Simulation summary

When V6MoW3 (No. 38) is calculated with PET-MAD-S 1.6 (machine-learned potential), the wavenumber of the lowest-lying optical phonon at the Brillouin zone centre (negative if imaginary) is 92.13 cm⁻¹. When YNiB2 (No. 38) (under an applied pressure of 6 GPa) is calculated with DFT-HSE06, the mean density of states in a window of roughly ±0.2 eV centred on E_F is 0.373 states/eV per atom and the ⟨v_F⟩ is 3.810 10⁵ m/s. When TiIr7 (Fm-3m) (-2% biaxial strain in the (001) plane) is calculated with DFT-PBEsol, the wavenumber of the lowest-lying optical phonon at the Brillouin zone centre (negative if imaginary) is 102.3 cm⁻¹. We ran SevenNet-0 (machine-learned potential) on Sr3CaGa2 (No. 123) and found that its elastic constant C44 is 11.82 GPa, its Poisson's ratio from the Hill-averaged bulk and shear moduli is 0.325, its longitudinal sound speed in the polycrystalline material is 3.137 km s⁻¹, its polycrystalline shear wave velocity is 1.599 km s⁻¹ and its Debye temperature from elastic constants is 162.5 K. When AgSnI3 (No. 1) is calculated with SevenNet-l3i5+D3(BJ) (machine-learned potential) (remark: doubtful), the volume per atom is 35.2 Å3/atom. When Zr3SiC (No. 221) is calculated with DFT-PBEsol, the Poisson's ratio from the Hill-averaged bulk and shear moduli is 0.399, the longitudinal sound speed in the polycrystalline material is 5.704 km s⁻¹, the polycrystalline shear wave velocity is 2.338 km s⁻¹ and the Debye temperature from elastic constants is 303.9 K. When KBaTi2O6 (No. 225) is calculated with DFT-PBEsol, the mean density of states in a window of roughly ±0.2 eV centred on E_F is 0.457 states/eV per atom, the spin polarization near the Fermi level is -36.31 %, the isotropic shear modulus μ (Hill approximation) is 99.47 GPa, the modulus of elasticity (Hill average) is 249.3 GPa, the elastic constant C11 is 314.1 GPa and the elastic constant C12 is 95.35 GPa. We ran DFT-r2SCAN on Mg2ZrN2 (No. 164) (ε_[0001] = -3%, uniaxial) (remark: without LO-TO splitting) and found that its maximum zone-center phonon frequency (no LO-TO splitting) is 496 cm⁻¹. When monoclinic HfO2 (uniaxially strained by +3% along [001], zero transverse strain) is calculated with evGW0@PBEsol, the calculated smallest valence-to-conduction band gap at the same k-point is 6.120 eV. Measurements on unstrained HfO2 (monoclinic, P21/c) find a smallest direct gap of 5.61 eV (powder, 300 K, diffuse reflectance). When rock-salt TiN (No. 225) (+1% biaxial strain parallel to (001)) is calculated with MEAM (force field), the E_strain is 4.036 meV per atom and the mean biaxial stress (tension positive) is 6.631 GPa. We ran DFT-r2SCAN on defect chalcopyrite ZnAl2Te4 and found that its formation energy is -0.58 eV per atom. When Ti2CuGe (P4/mmm) (+1% biaxial strain in the (001) plane) is calculated with optB88-vdW, the wavenumber of the lowest-lying optical phonon at the Brillouin zone centre (negative if imaginary) is 99.30 cm⁻¹. We ran DFT-r2SCAN on MgB2C2 (No. 58) ([010]–[001] shear strain: +3.6%) (remark: without LO-TO splitting) and found that its maximum zone-center phonon frequency (no LO-TO splitting) is 1165 cm⁻¹. We ran DFT-PBEsol on In4GaP3As2 (No. 160) (ε_[11-20] = +3%, uniaxial) and found that its E_strain is 5.566 meV per atom and its σ (uniaxial, tension positive) is 2.323 GPa. When BaYAgSe3 (Cmcm) is calculated with DFT-HSE06, the calculated band-gap energy is 2.11 eV. When AgSnF3 (P1) is calculated with DFT-PBEsol, the Debye temperature from elastic constants is 160.8 K. We ran MS2 on SrGa2B2N (No. 139) and found that its calculated band-gap energy is 0.00 eV. When SnGe2C (No. 160) is calculated with HSE03, the mean density of states in a window of roughly ±0.4 eV centred on E_F is 0.041 states/eV per atom. We ran Tersoff (force field) on lonsdaleite Ge (ε_[1-100] = +1%, uniaxial) and found that its E_strain is 1.004 meV per atom and its σ (uniaxial, tension positive) is 1.419 GPa. We ran DD-r2SCANH on TiAuGa (No. 216) (constrained to the HfAuGa lattice) and found that its calculated band-gap energy is 0.80 eV. We ran BEEF-vdW on CrS (P63/mmc) (remark: not the ground state) and found that its mean density of states in a window of roughly ±0.2 eV centred on E_F is 0.613 states/eV per atom, its spin polarization near the Fermi level is 36.42 % and its maximum local spin moment is 3.489 Bohr magnetons. In the lab, CrS (monoclinic, C2/c) shows an ordered moment of 3.4 μB (for Cr, neutron diffraction). When Ga2AlP2As (No. 156) (+1.2% biaxial strain parallel to (0001)) is calculated with MS0, the volume per atom is 21.6 Å3/atom. We ran DFT (LDA) on Ba2ZrS2Te2 (No. 139) and found that its calculated band-gap energy is 0.00 eV. We ran DFT-HSE06 on Sr2Bi2O7 (Imma) (+0.5% biaxial strain in the (010) plane) and found that its calculated band-gap energy is 1.79 eV. We ran optB88-vdW on Sc2CoIn (No. 65) and found that its magnetization M is 0.10 μ_B/atom. We ran DFT-r2SCAN on InAl2P2Sb (No. 8) (ε_[100] = -1.2%, uniaxial) and found that its volume per atom is 24.6 Å3/atom. We ran WC on CsRbH2Br4 (No. 97) and found that its B_0 is 11 GPa. We ran DFT-HSE06 on Al2In2N2PAs (No. 25) and found that its volume per atom is 17.7 Å3/atom. We ran DFT (LDA) on IrRh3Cu (No. 8) and found that its mean density of states in a window of roughly ±0.4 eV centred on E_F is 1.111 states/eV per atom. We ran DFT-HSE06 on Be2Hg2Se3Te (No. 160) and found that its formation energy is -0.41 eV per atom. When ScZr3O (No. 221) is calculated with DFT-r2SCAN, the volume per atom is 18.9 Å3/atom. We ran DFT-PBEsol on Al5AgSe8 (No. 216) and found that its calculated band-gap energy is 0.47 eV.